DFT results

| formula | space group | measured | functional | mean atomic volume [Å3/atom] |
|---|---|---|---|---|
| La4NaTe5 | No. 71 | - | r²SCAN | 34.2 |
| Rh3ZrGe2 | No. 26 | - | r²SCAN | 15.6 |
| USb2O6 | No. 12 | volume = 14.96 Å³/atom (diffraction) | r2SCAN+U+rVV10 | 14.7 |
| AlCdAsSe | No. 29 | - | r²SCAN | 25.4 |
| InYSr | No. 194 | - | r²SCAN | 32.1 |
| Ti8Ga7SbF48 | No. 2 | - | r2SCAN+U | 12.8 |
| Zn2SiTe4 | I-42m | - | r2SCAN+rVV10 | 29.9 |
| Tm2O2S (thulium oxysulfide) | No. 164 | volume = 15.83 Å³/atom (diffraction) | r²SCAN | 15.5 |
| WRu2 | I41/amd | - | r²SCAN | 14.3 |
| CdGe2O5 | No. 2 | - | r2SCAN+rVV10 | 11.1 |
| ZnPtPr2 | No. 11 | - | r²SCAN | 25.4 |
| thortveitite-type YPS | - | volume = 12.92 Å³/atom (280 K, diffraction) | r²SCAN | 13.0 |
| beta-lithium metatitanate | - | volume = 8.86 Å³/atom (diffraction) | HSE | 8.8 |
| Ag3AsS4 (silver tetrathioarsenate) | No. 31 | volume = 22.33 Å³/atom (diffraction) | r2SCAN+rVV10 | 21.8 |
| ScAgSe2 | No. 160 | - | r2SCAN+rVV10 | 23.4 |
| Ag2BaSiSe4 | No. 121 | - | HSE | 26.5 |
| Al11Ba | No. 141 | - | r²SCAN | 18.9 |
| TaZrN | No. 129 | - | r2SCAN+rVV10 | 14.4 |
| GaZr2Sb3 | No. 115 | - | r²SCAN | 22.6 |
| Ni2TbB2C | No. 139 | volume = 10.96 Å³/atom (diffraction) | r²SCAN | 10.8 |
| defect chalcopyrite cadmium indium telluride | No. 82 | volume = 34.10 Å³/atom (diffraction) | r²SCAN | 36.4 |
| Ga5Cu3Y2 | No. 72 | - | r²SCAN | 17.1 |
| CuSi23O48 | No. 5 | - | r²SCAN | 12.7 |
| SnLiF5 | No. 15 | - | r²SCAN | 13.9 |